First-principles data

tetragonal Fe1 O6 Sn2 Ta1 (P4/mmm) by SevenNet-0 (machine-learned potential) (remark: not the ground state) → mean atomic volume 12.9 Å3/atom
CdHgSbCl (P3m1), at 0.5 GPa by revPBE+D3(BJ) → calculated E_g 0.00 eV
orthorhombic O3 Sr1 Ti1 (Amm2), uniaxial strain ε = +3% along [001] by DFT-PBE → length of lattice vector a 3.894 Å, b-axis length 5.597 Å, cell length c 5.781 Å, density 4.837 g/cc, nearest-neighbor distance averaged over all atoms 2.041 Å, shortest Sr–X distance (X in the first shell) 2.660 Å; vs experiment: unstrained O3 Sr1 Ti1 (Pm-3m): density = 5.12 g/cm³ (293 K)
rhombohedral Al1 Cu1 O2 (R3m), at a pressure of 1.5 GPa by PET-MAD-S 1.6 (machine-learned potential) → mean atomic volume 10.8 Å3/atom; vs experiment: Al1 Cu1 O2 (R-3m) at ambient pressure: volume = 10.04 Å³/atom (diffraction)
RbLaIrO4 (I4mm), -1% biaxial strain in the (100) plane by DFT-PBE → DOS near E_F (about ±0.2 eV) 0.523 states/eV per atom, E(ε) − E(0) 0.198 meV atom⁻¹, mean biaxial stress (tension positive) -1.351 GPa
orthorhombic Ca1 Fe1 O1 S1 (Cmc2_1), at a pressure of 2 GPa by DFT-PBE → net spin moment 0.00 μB/atom
bcc Al by MEAM (force field) → ΔE vs. HCP 88.81 meV atom⁻¹
rhombohedral Au3 Pt4 (R3m), uniaxial strain ε = +1% along [0001] by DFT (LDA) → length of lattice vector a 2.778 Å, cell length c 49.11 Å, density 20.82 g/cc, nearest-neighbor distance averaged over all atoms 2.776 Å, shortest Pt–X distance (X in the first shell) 2.772 Å, d_max from Pt to its first coordination shell 2.854 Å
theta-Al2O3, under biaxial strain of -1.6% in the (001) plane by DFT (LDA) → directional harmonic mean hole mass ⟨1/m_h*⟩⁻¹ 4.118 m₀
rhombohedral Ga1 P1 (R-3m) by DFT-PBEsol → bulk modulus B_0 78 GPa; vs experiment: Ga1 P1 (F-43m): bulk modulus = 88.8 GPa (single crystal, 300 K, from single-crystal elastic constants)
rhombohedral C2 Ge1 Si2 (R3m), at a pressure of 4.5 GPa by GFN1-xTB (tight binding) → DOS near E_F (about ±0.2 eV) 0.216 states/eV per atom
Sb (Pm-3m) by SCAN → ⟨v_F⟩ 16.60 10⁵ m/s
monoclinic Pt1 Ta1 Te4 (P2/m) by DFT-PBE → DOS near E_F (about ±0.2 eV) 0.605 states/eV per atom
cubic Ag1 Al5 Te8 (F-43m) by optB88-vdW (remark: doubtful) → DOS near E_F (about ±0.4 eV) 0.089 states/eV per atom
Zn6S2Se3Te (Cm), -1.2% uniaxial strain along [010] by DFT (LDA) → calculated minimum direct band gap 0.879 eV
Mo1 S7 Te1 W3, freestanding sheet, under an in-plane biaxial strain of +2.4% by DFT (r2SCAN) → directional harmonic mean hole mass ⟨1/m_h*⟩⁻¹ 1.589 m₀, E(ε) − E(0) 17.39 meV atom⁻¹, mean in-plane stress (σ_xx + σ_yy)/2 (negative in compression) 3.792 N/m
In2AlP2Sb (Imm2), -1% uniaxial strain along [001] by DFT-PBEsol → directional harmonic mean hole mass ⟨1/m_h*⟩⁻¹ 0.108 m₀, E(ε) − E(0) 0.457 meV atom⁻¹, σ (uniaxial, tension positive) -0.535 GPa
hexagonal close-packed Ru by DFT (LDA) → mean atomic volume 13.0 Å3/atom; vs experiment: volume = 13.55 Å³/atom (diffraction)
ScInN2 (P2/m) by PET-MAD-S 1.6 (machine-learned potential) → mean atomic volume 11.9 Å3/atom
monoclinic Hg1 Mg2 Se4 Zn1 (Cm) by PBE+D3 → calculated E_g 1.08 eV
orthorhombic Mg1 O3 Zn2 (Imm2) by DFT-PBE → ΔH_f -1.84 eV/atom
Al2InN3 (Immm), on the lattice of Sc2InN3 by DFT-PBE → nearest-neighbor distance averaged over all atoms 2.163 Å, ⟨d⟩ from the Al site to its 6 NNs 2.249 Å
HfSi2O6 (C222), at 12 GPa by DFT-PBE → mean atomic volume 15.1 Å3/atom
Fe2Co3Pt3 (P4mm) by EAM (force field) → C44 99.25 GPa